When red lead (No. 55) (under 9 GPa) is calculated with hybrid DFT (HSE06), the calculated smallest direct gap is 1.702 eV and the hole conductivity effective mass (directional harmonic mean) is 0.300 m_0. When GeBi2Te4 (R-3m) is calculated with TASK, the calculated smallest direct gap is 1.113 eV. In the lab, GeBi2Te4 (R-3m) shows a band gap of 0.18 eV. We ran DD-r²SCANH on Zr₂SOH₂Br₂ (No. 6) ([100]–[010] shear strain: +3.6%) and found that its calculated smallest direct gap is 3.903 eV and its optical transition energy (median) is 7.200 eV. We ran hybrid DFT (HSE06) on NaCl (R3m) (-3% biaxial strain in the (11-20) plane) and found that its calculated smallest direct gap is 6.165 eV. Experimentally, unstrained NaCl (NaCl type, Fm-3m) has a band gap of 8.5 eV. We ran DFT (r2SCAN) on InBN₂ (No. 160) and found that its calculated smallest direct gap is 1.178 eV. When orthorhombic lanthanum indate (No. 62) ((001) plane strained biaxially by +1.2%) is calculated with DFT (r2SCAN), the calculated smallest direct gap is 3.378 eV. We ran MS2 on K₂PbSnGeS₄ (No. 8) (constrained to the K₂PbSnGeSe₄ lattice) and found that its calculated smallest direct gap is 1.375 eV. When InWN₃ (No. 26) is calculated with hybrid DFT (HSE06), the calculated smallest direct gap is 1.983 eV and the optical transition energy (median) is 4.806 eV. When indium monoselenide (No. 12) is calculated with HSE06+D3 (remark: doubtful: the k-points may have missed a band edge, or a crossing of bands), the calculated smallest direct gap is 2.204 eV. Experiment gives InSe (rhombohedral, R3m) a smallest direct gap of 1.35 eV. When Cs₂KHSe₂O₈ (No. 12) is calculated with DFT-PBEsol, the calculated smallest direct gap is 3.985 eV. When zinc germanate (No. 122) is calculated with r²SCANh, the calculated smallest direct gap is 3.461 eV. When Zn2GeO4 (R-3) is measured, the band gap is 4.68 eV. We ran DFT (LDA) on Cu2ZnSnS4 (I-4) and found that its calculated smallest direct gap is 0.150 eV. We ran DD-r²SCANH on ordered HfSi₀.₅Ge₀.₅O₄ (No. 51) and found that its calculated smallest direct gap is 4.461 eV. We ran DFT (LDA) on Lu₂NbVO₈ (No. 5) (under 4.5 GPa) and found that its calculated smallest direct gap is 2.499 eV. When corundum-type Mg₄Ta₂O₉ (P3̄c1 ordering, 50% unlike pairs) is calculated with hybrid DFT (HSE06), the calculated smallest direct gap is 5.908 eV. When GaAlO₃ (No. 36) is calculated with HSE06+D3(BJ), the calculated smallest direct gap is 4.959 eV and the optical transition energy (median) is 13.15 eV. As measured, GaAlO3 (alloy, R-3c) has a band gap of 6.45 eV (film, XPS energy-loss onset). When magnesium metagermanate (No. 11) is calculated with DFT (r2SCAN), the calculated smallest direct gap is 4.239 eV. Experimentally, MgGeO3 (Pbca) has an optical gap of 5.68 eV (polycrystal, 295 K, diffuse reflectance). When C6H5NO3 (P21/m) (at 2 GPa) is calculated with HSE06+D3, the calculated smallest direct gap is 3.920 eV and the hole conductivity effective mass (directional harmonic mean) is 1.755 m_0. When CuNbO3 (C2/m) (+4.5% uniaxial strain along [100]) is calculated with hybrid DFT (HSE06), the calculated smallest direct gap is 2.401 eV, the energy relative to the unstrained structure is 7.013 meV per atom and the uniaxial normal stress (compression negative) is 3.953 GPa. When unstrained CuNbO3 (C2/m) is measured, the smallest direct gap is 2.09 eV (powder, diffuse reflectance). We ran DD-r²SCANH on C₂N₂Se₃ (No. 62) (under 3 GPa) and found that its calculated smallest direct gap is 3.434 eV. When Na2PtC6N6 (P-31m) (+1% biaxial strain in the (0001) plane) is calculated with DFT (r2SCAN), the calculated smallest direct gap is 5.924 eV. When Mg₅Zn₂Se₃Te₄ (No. 160) is calculated with hybrid DFT (HSE06), the calculated smallest direct gap is 2.287 eV. When Mg3Cd3S4Se2 (P3m1) (+1.5% biaxial strain in the (0001) plane) is calculated with M08-HX, the calculated smallest direct gap is 4.557 eV. We ran DD-RSH-CAM on gallium vanadate (No. 65) (constrained to the GaTaO₄ lattice) and found that its calculated smallest direct gap is 2.237 eV. When bismuth selenobromide (No. 11) is calculated with HSE06+D3, the calculated smallest direct gap is 2.317 eV and the optical transition energy (median) is 5.001 eV. In the lab, BiSeBr (Pnma) shows a smallest direct gap of 1.54 eV (film, room-temperature photoluminescence peak). We ran DD-r²SCANH on C₄H₈N₁₀O₈ (No. 2) ((001) plane strained biaxially by -1.5%) and found that its calculated smallest direct gap is 5.396 eV. We ran DD-RSH-CAM on C₃₁H₂₇NO (No. 1) and found that its calculated smallest direct gap is 4.337 eV. When SnSeTe (No. 24) (constrained to the GeSeTe lattice) is calculated with hybrid DFT (HSE06), the calculated smallest direct gap is 1.653 eV. We ran r²SCAN+D3(BJ) on Al3Cu3SeS5 (P31m) (on the lattice of Sc3Cu3SeS5) and found that its calculated smallest direct gap is 1.402 eV. When HgCdZnSe3 (Imm2) is calculated with M06-SX, the calculated smallest direct gap is 1.211 eV. When rhombohedral Al4C3 (R-3m) is calculated with DD-RSH-CAM, the calculated smallest direct gap is 3.050 eV. When ordered Ga₀.₄Sc₀.₆N (No. 12) ((010) plane strained biaxially by +3%) is calculated with MS1, the calculated smallest direct gap is 2.061 eV.